{"formula": "LaBaO2Br", "sg": "I4mm, #107", "case": "on the lattice of LaPbO2Br", "xc": "DFT-HSE06", "calculated smallest direct gap [eV]": 4.899}
{"formula": "ZnGa2GeN4", "sg": "I-42m", "xc": "N12", "calculated smallest direct gap [eV]": 2.026, "expt.": "ZnGa2GeN4 (alloy, P63mc): band gap 3.02 eV"}
{"formula": "SnHgS2", "sg": "P3m1", "xc": "HSE12", "calculated smallest direct gap [eV]": 1.407}
{"formula": "MgCdZn4Se6", "sg": "P3m1, #156", "case": "-2.25% uniaxial strain along [1-100], other dimensions held", "xc": "r²SCANh", "calculated smallest direct gap [eV]": 2.043}
{"formula": "CsAgAu2Se2", "sg": "C2/m, #12", "xc": "DD-RSH-CAM", "calculated smallest direct gap [eV]": 3.520}
{"formula": "BeZnSe2", "sg": "Pmc21", "xc": "revPBE0", "calculated smallest direct gap [eV]": 4.211}
{"formula": "Zr2Se3Te", "sg": "C2/m, #12", "case": "+0.5% uniaxial strain along [010]", "xc": "HSE06+D3", "calculated smallest direct gap [eV]": 0.618, "energy relative to the unstrained cell [meV/atom]": 0.221, "uniaxial stress, positive in tension [GPa]": 0.503}
{"formula": "C4H10N4O2", "sg": "P2_1/c, #14", "case": "+3.6% shear strain between [010] and [001]", "xc": "HSE06+D3", "calculated smallest direct gap [eV]": 5.901, "energy relative to the unstrained cell [meV/atom]": 0.272, "shear stress [GPa]": 0.336}